DFT results

γ-WO3 by DFT-PBE => lattice constant a 7.739 Å, lattice constant b 7.552 Å, lattice constant c 7.858 Å; vs measured: a = 7.297, b = 7.528, c = 7.68 Å (monoclinic, powder, P21/n setting, XRD Rietveld refinement, on the paper's own axes)
calcite-type InBO3 (space group R-3c), Cl substituting for O, 1 in 24 by DFT-r2SCAN => lattice constant a 4.915 Å, lattice constant c 15.86 Å, mean distance from the doped site to its nearest neighbour 1.852 Å, change in volume per atom 5.298 %
SiGe5N8 (space group I-4) by DFT-PBEsol => lattice constant a 6.799 Å, lattice constant c 6.741 Å
WC-type TaC (space group P-6m2), S substituting for C, 1 in 18 by DFT-PBE => lattice constant a 3.070 Å, lattice constant c 2.906 Å, mean distance from the doped site to its 6 nearest neighbours 2.443 Å, change in volume per atom 2.015 %
SnSi7 (space group P-4m2, #115), P-for-Si substitution (site 2 of 4), 1 in 28 by DFT-r2SCAN => lattice constant a 3.951 Å, lattice constant c 11.04 Å, mean distance from the doped site to its 4 nearest neighbours 2.348 Å, change in volume per atom -0.732 %
In5NP2As2 (space group R3m, #160) by DFT-PBE => lattice constant a 4.156 Å, lattice constant c 51.13 Å, density 5.210 g/cm³, mean distance to the nearest neighbour 2.489 Å, shortest distance between two atoms 2.188 Å
In2Ga3As4Sb (space group R3m, #160), Cd-for-In substitution (next to 4 As), 16.7% Cd by DFT-r2SCAN => lattice constant a 4.190 Å, lattice constant c 51.53 Å, mean distance from the doped site to its 4 nearest neighbours 2.604 Å, change in volume per atom -0.535 %
IrCo2Ni (space group P3m1, #156) by DFT-PBE => lattice constant a 2.615 Å, lattice constant c 8.192 Å
TaRu3 (space group Pm-3m, #221) by DFT-PBEsol => lattice constant a 3.855 Å
NbWS4 (space group Cm) by PBE+D3(BJ) => lattice constant a 11.92 Å, lattice constant b 3.230 Å, lattice constant c 5.611 Å, density 6.308 g/cm³, mean distance to the nearest neighbour 2.417 Å, β of the conventional cell 99.18 °
Si3N4 (space group I41/amd, #141), Ce-for-Si substitution (6-fold site), 1 in 12 by DFT-r2SCAN => lattice constant a 5.632 Å, lattice constant c 7.889 Å, mean distance from the doped site to its 6 nearest neighbours 2.192 Å, change in volume per atom 8.276 %
HfNb3C2N2 (space group P-6m2), S substituting for N, 1 in 8 by DFT-PBE => lattice constant a 3.114 Å, lattice constant c 11.04 Å, mean distance from the doped site to its 6 nearest neighbours 2.421 Å, change in volume per atom 3.005 %